First-principles data

DFT-HSE06 run on rubidium cobalt fluoride (P4/mmm) finished: largest spin moment on one atom = 2.781 μB [experiment: RbCoF3 (phase not stated): ordered moment 3 μB (for Co, 4.2 K)]
DFT-HSE06 run on CdZn4Se2Te3 (R3m) finished: volume = 27.8 Å³ per atom
DFT (LDA) run on gamma-Nb4N3 (I4/mmm), Se substituting for N (site 1 of 2), 1 in 15 finished: density of states within about 0.4 eV of the Fermi level = 0.429 states/eV per atom
DFT-r2SCAN run on Pd4Ge (Cmmm), neutral Pd-site vacancy (V_Pd) (next to 2 Ge and 9 Pd), 30 atoms per supercell finished: density of states within about 0.4 eV of the Fermi level = 0.436 states/eV per atom
DFT (LDA) run on Zr3GaO (Cmcm), neutral Ga-on-Zr antisite (15-fold site), 30-atom cell, from the pure elements (remark: doubtful: it includes the strain energy of another functional's geometry) finished: formation energy = 1.35 eV
DFT-HSE06 run on 6R-tantalum(IV) sulfide, I-on-S substitution (I_S) (site 1 of 4), 2.78% I-doped (remark: doubtful: the cells may differ in a second way, such as a distortion that only some of them made, so their differences needn't come from the stated change) finished: density of states within about 0.4 eV of the Fermi level = 0.334 states/eV per atom
DFT-HSE06 run on Cu5PtSc6 (Cmmm) finished: calculated band gap = 0.00 eV
DFT-r2SCAN run on AuCo2Zr3 (P4/mmm) (remark: doubtful: the cells may be in different spin or electronic states, so their differences needn't come from the stated change) finished: density of states within about 0.4 eV of the Fermi level = 0.731 states/eV per atom
HSE12s run on TiZr2TaSe8 (C2/m), neutral Se vacancy (site 4 of 4), 24-atom cell finished: density of states within about 0.4 eV of the Fermi level = 0.407 states/eV per atom
HSE06+D3(BJ) run on SnTi2NbS8 (C2), Zr-on-Ti substitution (Zr_Ti) (site 1 of 2), 1/8 substitution finished: density of states within about 0.4 eV of the Fermi level = 0.227 states/eV per atom
HISS run on (010) AlAg5 surface (Cmmm), 12.1-Å-thick slab (remark: doubtful) finished: density of states within about 0.2 eV of the Fermi level = 0.241 states/eV per atom
DFT-r2SCAN run on (010) ZnCa5O6 surface (C2/m), 14.9-Å-thick slab finished: electron affinity = 1.08 eV
DFT-HSE06 run on (100) GaSc5Te4 surface (I4/m), 9.1-Å-thick slab finished: calculated band gap = 0.00 eV
PBEsol+DMFT run on Ni3PdSr2As4 (P-4m2), Sb-on-As substitution (Sb_As) (site 3 of 3), 25% Sb-doped finished: largest lasting moment of a d shell in the paramagnet = 0.185 μB, largest instantaneous moment of a d shell = 1.007 μB
DFT-PBEsol run on Al2Zn3O6 (R3m), neutral native Al interstitial (Al_i), 44 atoms per supercell (remark: doubtful) finished: net spin moment of the cell = 0.125 μB, largest spin moment on one atom = 0.012 μB
HISS run on (100) Cd3Mg2Te5 surface (Imm2), 6.9-Å-thick slab finished: calculated band gap = 2.97 eV [experiment: Cd0.6Mg0.4Te (alloy, F-43m): band gap 2.35 eV (film, 5 K)]
DFT-PBEsol run on AlZn4Au3Y2 (P-4m2), Ag-on-Zn substitution (Ag_Zn) (site 3 of 3), 1/16 substitution finished: density of states within about 0.4 eV of the Fermi level = 0.466 states/eV per atom
DFT-HSE06 run on In2B5N7 (Cm), Ga-on-B substitution (Ga_B) (site 4 of 5), 1/15 substitution finished: calculated widest gap near the Fermi level = 1.775 eV, calculated gap between filled and empty levels = 1.775 eV
MACE-MPA-0 (machine-learned potential) run on Pd3Co4 (Immm) finished: formation energy = 0.04 eV per atom
WC run on Al3Ga3Y2 (Pmmm) finished: density of states within about 0.4 eV of the Fermi level = 0.353 states/eV per atom
vdW-DF3-opt2 run on TiPd2, (001) film, about 9 Å thick finished: work function = 5.00 eV
DFT-PBEsol run on Mn6Cu5AuGa6 (P-62m), middle pair finished: density of states within about 0.4 eV of the Fermi level = 0.580 states/eV per atom, spin polarisation near the Fermi level = -31.95 %, net spin moment of the cell = 35.42 μB, largest spin moment on one atom = 3.065 μB, interaction energy of the pair (negative for attraction) = 0.040 eV
GAM run on TiNbZn4 (F-43m) finished: density of states within about 0.4 eV of the Fermi level = 0.993 states/eV per atom
SevenNet-l3i5 (machine-learned potential) run on CdMgSSe (Pm) (remark: without LO-TO splitting) finished: highest zone-center phonon frequency = 316 cm⁻¹
TM run on (110) IrYGe surface (Pnma), 7.2-Å-thick slab finished: work function = 3.82 eV
DFT-PBEsol run on TaCo2Al5 (I4/mmm) finished: formation energy = -0.46 eV per atom
DFT-r2SCAN run on (010) RuVO3 surface (P-1), 4.2-Å-thick slab finished: net magnetic moment = 0.00 μB per atom
r2SCAN+SOC run on (100) AlZnBaSi2 surface (I-4m2), 8.9-Å-thick slab finished: work function = 3.41 eV
DFT-PBEsol run on AuPdLaCa, (110)-oriented film, approximately 10 Å thick, with Ni on the outermost Au sites finished: mean distance to the nearest neighbour = 2.809 Å, height between the outermost atoms = 7.854 Å, distance from a replaced site to the nearest atom of the rest of the film = 2.639 Å
DFT-r2SCAN run on B2 AlIr, Ge-on-Ir substitution (Ge_Ir), 1/16 substitution finished: lattice constant a = 3.004 Å, mean distance from the doped site to its 8 nearest neighbours = 2.633 Å, change in volume per atom = 1.081 %
PET-MAD-S 1.6 (machine-learned potential) run on potassium carbodiimide (C2/m) finished: formation energy = -0.64 eV per atom
PBEsol+DMFT run on CaMnIrGe2 (I-4m2) finished: largest lasting moment of a d shell in the paramagnet = 2.674 μB, largest instantaneous moment of a d shell = 3.032 μB